DFT results

orthorhombic WSSe (space group Pnma), two-dimensional crystal, 1L | HSE06+D3(BJ) | theoretical band gap 2.18 eV; vs expt.: WSSe (P3m1): optical gap = 1.89 eV (film, 1 layer, 4 K, reflectance contrast and photoluminescence)
tetragonal Ta3Si (space group I-4) | r2SCAN+SOC | N(E) within ~0.4 eV of E_F 0.597 states/eV per atom
tetragonal Mg3Ge2 (space group P43212), (101) slab, t_film = 9.9 Å | r2SCAN+SOC | work function 3.90 eV
tetragonal Mn3Pt12Ga (space group P4/mmm), Ir_Pt center (site 3 of 5), 4.17% Ir-doped | DFT (PBEsol) | N(E) within ~0.4 eV of E_F 0.770 states/eV per atom | spin polarisation in the vicinity of the Fermi level 31.72 % | M_tot per cell 24.16 μ_B | largest local magnetic moment (spin contribution) 3.732 μ_B
tetragonal AgSn4Se5 (space group I4/m), (110) slab, t_film = 13.0 Å | DFT (PBEsol) | N(E) within ~0.2 eV of E_F 0.379 states/eV per atom
monoclinic Sr3Ag2Ga7 (space group C2/m), Ag_Ga^{0} center (site 1 of 3), pure-element reservoirs, 36-atom supercell | r2SCAN+SOC (remark: doubtful: it includes the strain energy of another functional's geometry) | energy of formation 0.40 eV
tetragonal CaRh2GaGe (space group I4mm), Si_Ga center, 1/5 substitution | DFT (r2SCAN) | N(E) within ~0.4 eV of E_F 0.371 states/eV per atom
tetragonal CrPt6Au (space group P4/mmm), Cr_Pt^{0} center (next to 4 Cr and 8 Pt), supercell of 32 atoms | PBEsol+DMFT | maximum dynamically screened moment of a d shell in the paramagnetic state 3.162 μ_B | largest instantaneous d-shell moment m_inst 3.483 μ_B